compound, space group, system, theory, computed minimum direct band gap [eV], measured
orthorhombic-II HfO2, -, -, HSE06@PBE, 5.176, "HfO2 (monoclinic, P21/c): smallest direct gap = 5.61 eV (powder, 300 K, diffuse reflectance)"
monoclinic YTaO4, "P21, no. 4", "(001) facet, 16.1 Å slab", PBE, 2.613, bulk YTaO4 (C2/c): band gap = 5.0 eV (transmittance)
tetragonal RbAuO, "I4/mmm, no. 139", "(110) facet, 14.0 Å slab", LDA, 1.569, -
SnSi2Ge3, P3m1, "(11-20) surface, 8.1 Å film, hydrogen-capped", PBE, 1.218, -
orthorhombic TiSiO4, "Cmmm, no. 65", -, HSE06, 2.606, -
cubic Cs2TeCl6, "Fm-3m, no. 225", "(111) facet, 17.4 Å slab", HSE06@PBE, 3.339, -
monoclinic InGa3Se2S2, "Pm, no. 6", "freestanding sheet, 2L", HSE06@PBE, 2.374, -
HfTiO4, Pmma, -, WC, 2.095, -